HSE06+D3 predicts that monoclinic HgCd2S3 [Cc] has a theoretical direct gap Eg^dir of 1.57 eV, a bandgap calculated with spin–orbit coupling (SOC) of 1.56 eV, a ρ_calc of 5.86 g/cm^3 and a ΔE vs. competing phases of 5 meV/atom.
r2SCAN predicts that rock-salt GeTe has a theoretical direct gap Eg^dir of 0.20 eV.
HSEsol gives monoclinic Mg2ZnS3 [Cc] a theoretical direct gap Eg^dir of 4.03 eV, a ρ_calc of 2.73 g/cm^3 and a ΔE vs. competing phases of 51 meV/atom.
HSE06 gives monoclinic HfO2 a theoretical direct gap Eg^dir of 5.76 eV and a bandgap calculated with spin–orbit coupling (SOC) of 5.68 eV. In experiments on HfO2 (P21/c), the smallest direct gap is 5.61 eV (monoclinic, powder, 300 K, diffuse reflectance) and the band gap is 5.7 eV (monoclinic).
HSE06 gives monoclinic SiTeS [P21/c] a theoretical direct gap Eg^dir of 2.75 eV.
r2SCAN gives corundum-type Rh2O3 (non-spin-polarized) a theoretical direct gap Eg^dir of 1.20 eV. In experiments on Rh2O3 (III, Pbca), the band gap is 1.2 eV.
r²SCAN+rVV10 gives GaGeSe [R-3m] a theoretical direct gap Eg^dir of 0.64 eV.
HSE06 gives ZnPt3O6 [Cmmm] a theoretical direct gap Eg^dir of 1.27 eV and a bandgap calculated with spin–orbit coupling (SOC) of 1.11 eV.